| Formula | Symmetry | System | Theory | Remark | Result | observed |
|---|---|---|---|---|---|---|
| AuCu3-type ThSn3 | Pm-3m | - | PET-MAD-S 1.6 (machine-learned potential) | without LO-TO splitting | highest zone-center phonon 137 cm⁻¹ | - |
| SnSi3Ge4 | P-4m2 | ε = +1.6% along [001], all other strain components zero | GFN1-xTB (tight binding) | - | lowest optical phonon at the zone centre (negative if imaginary) 44.21 cm⁻¹ | - |
| monoclinic NaOH | P21/m | -1% strain applied along the [100] axis | PET-OMat-S (machine-learned potential) | - | volume 11.2 Å³ per atom | unstrained NaOH (P21/m): volume 10.98 Å³/atom (diffraction) |
| defect chalcopyrite CdGa2Te4 | - | - | DFT (PBEsol) | - | lowest optical phonon at the zone centre (negative if imaginary) 49.45 cm⁻¹ | - |
| Hf2ZrSiO8 | Amm2 | - | PET-OMAD-S+D3(BJ) (machine-learned potential) | - | volume 10.4 Å³ per atom | - |
| CuAu-type InGaP2 | - | - | revPBE+D3(BJ) | - | calculated smallest direct gap 1.123 eV | Ga0.5In0.5P (alloy, F-43m): band gap 1.9 eV (298 K, direct, random alloy (disordered Ga/In)) |
| B1 CsI | - | biaxial ε∥ = +3%, (001) plane | DFT (PBEsol) | - | calculated smallest direct gap 3.775 eV | unstrained CsI (Pm-3m): band gap 6.2 eV |
| SnZnTe2 | - | sheet, +3% biaxial strain in its plane | DFT (PBEsol) | - | mean distance to the nearest neighbour 2.719 Å; height between the outermost atoms 4.866 Å; shortest distance from Sn to its first shell of neighbours 2.737 Å; longest distance from Sn to its first shell of neighbours 2.947 Å | - |